Simulation summary

| formula | space group | system | measured | functional | remark | result |
|---|---|---|---|---|---|---|
| ScBi2GaO6 | R3 | lead atom occupying a bismuth lattice site (site 1 of 2), 1 of 8 replaced | - | DFT-PBEsol | - | a 5.608 Å; unit cell dimension c 14.02 Å; average nearest-neighbor distance at the 6-coordinate dopant site 2.422 Å; change in cell volume per atom -0.257 % |
| barium silicide(110) surface | I4_1/amd | 8.3 Å slab | - | DFT-PBE | - | ⟨dNN⟩ 2.684 Å; z_max − z_min of the slab's atomic positions 6.833 Å; shortest interatomic distance 2.324 Å |
| Mg2Cd2HgTeSe4 | C2 | - | - | DFT-r2SCAN | - | shortest interatomic distance 2.570 Å |
| Y2ScAlN4 | I4/mmm | - | - | DFT-r2SCAN | - | computed electronic band gap 0.8 eV |
| Ta2RuCo(110) surface | P4/mmm | 4.3 Å slab | - | DFT-PBEsol | - | WF 4.4 eV |
| LaBiO2I2 | P4mm | sheet, 1 layer | - | PBE+D3(BJ) | doubtful | electron affinity (EA) 4.7 eV |
| HfTiS6 | Pm | two-dimensional (2D) nanosheet, layer count 1 | - | PBE+D3(BJ) | - | ⟨dNN⟩ 2.301 Å; vertical height h between the lowest and highest atoms 5.786 Å; a 3.485 Å; lattice constant b 4.996 Å |
| PtNi3Si4 | Pm | gold atom occupying a nickel lattice site (site 2 of 3), with 16.7% gold | - | DFT-r2SCAN | - | a 5.317 Å; lattice constant b 3.460 Å; unit cell dimension c 5.793 Å; average nearest-neighbor distance at the 10-coordinate dopant site 2.655 Å; change in cell volume per atom 4.652 % |
| nickel disulphide(001) surface | Pnma | 5.5 Å slab | - | DFT-PBE | - | surface formation energy 0.3 J/m^2 |
| LiAgF4(001) surface | P2_1/c | 12.1 Å slab | - | DFT-PBEsol | - | electron affinity (EA) 7.8 eV |
| Sn3SiC4 | P-43m | neutral Si vacancy, 32-atom cell | - | DFT-PBEsol | - | average outward movement of the atoms coordinating the defect site 0.403 Å; displacement d_max of the most displaced host atom 0.403 Å |
| NiCu | - | (001) film, about 8 Å thick ({311} on the underlying cubic axes), with Ag for the outermost Cu | - | DFT-PBE | - | net spin moment 0.2 μB per atom |
| B20 NiSi | P213 | (001) surface, 11.3 Å film | - | DFT-r2SCAN | - | D(E) averaged from about 0.2 eV below to about 0.2 eV above EF 0.335 states/eV per atom |
| InGaSe3 | R3m | two-dimensional (2D) nanosheet, layer count 1 | - | PET-OMat-S+D3(BJ) (machine-learned potential) | - | formation enthalpy -0.5 eV/atom |
| zinc-blende gallium mononitride(110) surface | - | 11.0 Å slab | GaN (P63mc): electron affinity = 4.1 eV (n-type) | DFT (LDA) | - | electron affinity (EA) 4.4 eV |
| zinc-blende cadmium(II) telluride | - | manganese atom occupying a cadmium lattice site, 1 of 16 replaced | - | DFT-PBEsol | - | maximum site-projected spin moment 4.147 μ_B |
| lanthanum monoxide | F-43m | - | - | DFT-PBEsol | doubtful | D(E) averaged from about 0.4 eV below to about 0.4 eV above EF 1.306 states/eV per atom |
| HfTi3N4 | R-3m | O substituting for N (next to 3 Hf and 3 Ti), 1 in 16 | - | DFT-r2SCAN | - | D(E) averaged from about 0.4 eV below to about 0.4 eV above EF 0.385 states/eV per atom |
| MnNiAlSi | F-43m | (110) surface, 8.0 Å film | - | DFT-r2SCAN | - | D(E) averaged from about 0.2 eV below to about 0.2 eV above EF 0.619 states/eV per atom; electron spin polarization in an energy window around EF -29.92 %; maximum site-projected spin moment 3.568 μ_B |
| cubic diamond (carbon) | - | - | a = 3.568 Å (diamond, 293 K) | DFT-PBE | - | a 3.568 Å |
| antiperovskite Y3TlC | - | - | - | PBE0 | - | computed largest eigenvalue gap in the neighborhood of the Fermi level 1.012 eV; computed E_LUMO − E_HOMO 1.012 eV |
| r-boron nitride | R3m | two-dimensional (2D) nanosheet, 4L | BN (hexagonal (layered), P63/mmc): smallest direct gap = 6.42 eV (film, 300 K, photocurrent excitation spectroscopy) | DFT-r2SCAN | - | computed minimum direct band gap 4.911 eV |
| Cd5Se2Te3(100) surface | I-4m2 | 6.7 Å slab | - | PBEsol+D3 | doubtful: it includes the strain energy of another functional's geometry | surface formation energy 0.5 J/m^2 |
| mercury(II) sulfate(100) surface | Pmn2_1 | 16.4 Å slab | - | DFT-r2SCAN | - | surface formation energy 0.4 J/m^2 |